{"compound": "body-centered cubic Ag", "lab value": "Ag (Fm-3m): volume = 16.87 Å³/atom (diffraction)", "method": "r2SCAN", "atomic volume [A^3/atom]": 17.5}